Computed values

O substituting for P (site 3 of 4) in Ga4Al3P7 (space group I-4m2) (7.14% O) was studied in AM05 (remark: doubtful: the cells may differ in a second way, such as a distortion that only some of them made, so their differences needn't come from the stated change), where its computed largest energy gap near the Fermi level equals 0.687 eV.
The As(Se) defect in HgGa2S2Se2 (space group #5) (25% As) was studied in LDA, where its computed largest energy gap near the Fermi level equals 0.842 eV and its computed energy separation between the highest filled and lowest empty states equals 0.000 eV.
The neutral Ge(Zr) defect (site 1 of 2) in Zr2TiGeO8 (space group #1) (36-atom cell) was studied in TASK, where its computed largest energy gap near the Fermi level equals 3.801 eV and its computed energy separation between the highest filled and lowest empty states equals 3.801 eV.
Within LDA, a vanadium-for-Sn substitution in a sheet of TiSn2S6 (25% V) is found to have a computed largest energy gap near the Fermi level of 0.217 eV and a computed energy separation between the highest filled and lowest empty states of 0.000 eV.
Experimentally, BiO2 (monoclinic, C2/c) has an optical gap of 2.0 eV (powder, UV-Vis diffuse reflectance). Within CAM-B3LYP, bismuth tetroxide (space group #2) is found to have a computed largest energy gap near the Fermi level of 5.016 eV and a computed energy separation between the highest filled and lowest empty states of 5.016 eV.
Within r2SCAN+D4, the neutral P(As) defect in CaMg2PAs (space group #156) (45-atom cell) is found to have a computed largest energy gap near the Fermi level of 1.732 eV and a computed energy separation between the highest filled and lowest empty states of 1.732 eV.
Within PBEsol, copper(II) molybdate (space group #63) is found to have a computed largest energy gap near the Fermi level of 1.455 eV and a computed energy separation between the highest filled and lowest empty states of 0.179 eV.
Measurements on Ca2SnS4 (orthorhombic) find a band gap of 2.32 eV. Ca2SnS4 (space group #40) was studied in HSE06, where its computed largest energy gap near the Fermi level equals 3.603 eV and its computed energy separation between the highest filled and lowest empty states equals 3.603 eV.
Within HSE06, the Mn(Cu) defect (site 1 of 2) in ordered CuIn0.5Al0.5S1.5Se0.5 (space group #1) (1 in 8) (remark: doubtful: the moment doesn't fit the electron count, so bands are partly filled on this k-mesh) is found to have a computed largest energy gap near the Fermi level of 1.427 eV, a computed energy separation between the highest filled and lowest empty states of 0.000 eV, a net magnetic moment of the simulation cell (spin only) of 4.25 Bohr magnetons and a maximum spin magnetic moment on a single atom of 4.389 Bohr magnetons.
The neutral V(Cl) defect (site 2 of 7) in TlBi2Cl7 (space group #2) (40-atom cell) was studied in PBEsol, where its computed largest energy gap near the Fermi level equals 1.947 eV and its computed energy separation between the highest filled and lowest empty states equals 0.691 eV.
Sb substituting for Bi in Bi2Se3O10 (space group C2/c) (1 in 4) was studied in HSE06, where its computed largest energy gap near the Fermi level equals 4.906 eV and its computed energy separation between the highest filled and lowest empty states equals 4.906 eV.
In the lab, undoped Ti2O3 (corundum, R-3c) shows a band gap of 0.2 eV (optical conductivity). The Hf(Ti) defect (site 2 of 2) in Th2S3-type titanium sesquioxide (4.17% Hf) was studied in r2SCAN50+SOC (remark: doubtful), where its computed largest energy gap near the Fermi level equals 3.294 eV and its computed energy separation between the highest filled and lowest empty states equals 3.294 eV.
Measurements on MgO2 (Pa-3) find an optical gap of 4.41 eV (nanostructure, UV-Vis absorption). The Be(Mg) defect in pyrite-type magnesium peroxide (1 in 16) was studied in r2SCAN, where its computed largest energy gap near the Fermi level equals 4.655 eV and its computed energy separation between the highest filled and lowest empty states equals 4.655 eV.
Within PBEsol+D3(BJ), a neutral P vacancy (next to 1 Ga and 3 In) in In2GaP3 (space group P21) (24-atom cell) is found to have a computed largest energy gap near the Fermi level of 0.402 eV and a computed energy separation between the highest filled and lowest empty states of 0.000 eV.
Within HSE06, Be4Cu8Sn4PS15 (space group #8) is found to have a computed largest energy gap near the Fermi level of 0.723 eV and a computed energy separation between the highest filled and lowest empty states of 0.000 eV.
As measured, undoped V2O5 (Pmmn) has a band gap of 2.1 eV. Within r2SCAN0, the Li(V) defect (4-fold site) in β-vanadia (space group #11) (1 in 8) (remark: doubtful) is found to have a computed largest energy gap near the Fermi level of 1.411 eV.
Within HISS, a freestanding sheet of tungsten diselenide is found to have a computed largest energy gap near the Fermi level of 2.269 eV and a computed energy separation between the highest filled and lowest empty states of 2.269 eV.
The Pb(Si) defect in cubic calcium metasilicate perovskite (space group #221) (1 in 8) was studied in LAK, where its computed largest energy gap near the Fermi level equals 3.244 eV and its computed energy separation between the highest filled and lowest empty states equals 3.244 eV.
The Cd(Li) defect in Li2SrSnSe4 (space group #121) (1 in 8) was studied in HSE06, where its computed largest energy gap near the Fermi level equals 2.385 eV and its computed energy separation between the highest filled and lowest empty states equals 0.000 eV.
Within PBEsol, P substituting for O (next to 1 In and 2 Ta) in wolframite InTaO4 (space group P2/c) (3.12% P) (remark: doubtful) is found to have a computed largest energy gap near the Fermi level of 0.992 eV.
A neutral Hf interstitial in Hf2ZrGeO8 (space group I-42m) (24-atom cell) was studied in HSE06 (remark: doubtful), where its computed largest energy gap near the Fermi level equals 1.620 eV.
Within HSE06, the Si(Ga) defect (site 1 of 3) in Ga3Al4P6As (space group #8) (1 in 9) is found to have a computed largest energy gap near the Fermi level of 2.054 eV and a computed energy separation between the highest filled and lowest empty states of 0.000 eV.
Within SCAN, the neutral V(As) defect (site 2 of 7) in ordered In0.375Al0.625P0.125As0.875 (space group #6) (32-atom cell) is found to have a computed largest energy gap near the Fermi level of 0.452 eV and a computed energy separation between the highest filled and lowest empty states of 0.000 eV.
When CuTa2O6 (phase not stated) is measured, the band gap is 2.4 eV. Within r2SCAN, copper(II) tantalate (space group #2) (remark: not the ground state) is found to have a computed largest energy gap near the Fermi level of 1.454 eV and a computed energy separation between the highest filled and lowest empty states of 1.242 eV.